DFT results

Compound  Space group  System  observed  Functional  Remark  Result
ZnIn2Mo3N6  R3m, rhombohedral  -  -  r2SCAN+rVV10, for the best-conducting or the mean polarisation  above a zero of ε1 at 1.20 eV that is too damped to count  ħω_p of the lowest plasmon (most conductive polarisation or polarisation average) 13.05 eV
PbMnO3  P63mc  -  -  r2SCAN+U  -  mass density 8.47 g/cm³; E_compound − E_competing phases 83 meV/atom
NiVTeBr2  P-3m1, trigonal  -  -  r²SCAN  the magnetic order is undecided  magnetic moment 0.00 Bohr magnetons per atom
PbGe5O12  P-31m  -  -  r²SCAN  -  E_f -1.62 eV per atom
calcite-type ScBO3  R-3c  temperature: 300, grain: 20  thermal conductivity 23 W/(m K) (along c, 300 K, absolute steady-state longitudinal heat flow)  r²SCAN  -  lattice thermal conductivity along [001] at room temperature obtained by solving the BTE with r2SCAN force constants 17.15 W/(m·K)
Pd5Ag3Au4  Pmm2, orthorhombic  -  -  the bands' velocities (r2SCAN, with PBEsol's spin-orbit correction)  -  unscreened plasma frequency ω_p from the r²SCAN functional 3.96 eV
HgSe2  P3_121, trigonal  temperature: 300  -  r2SCAN+rVV10  -  lattice thermal conductivity along [001] at room temperature obtained by solving the BTE with r2SCAN force constants 1.16 W/(m·K)
HfMoC2  P4/mmm, tetragonal  -  -  r²SCAN  -  computed band gap 0.00 eV
Fe2CoAs2P4  P-1, triclinic  -  -  r²SCAN  -  K_0 170 GPa
Hf2MoO6  Pbcn  -  -  r2SCAN+U  -  mass density 8.40 g/cm³; E_compound − E_competing phases 55 meV/atom
FePdP  P-62m, hexagonal  -  -  r²SCAN  -  atomic volume 12.8 Å^3/atom
Be2Sn2AsP3  C2, monoclinic  -  -  HSE  -  computed min. direct gap 1.62 eV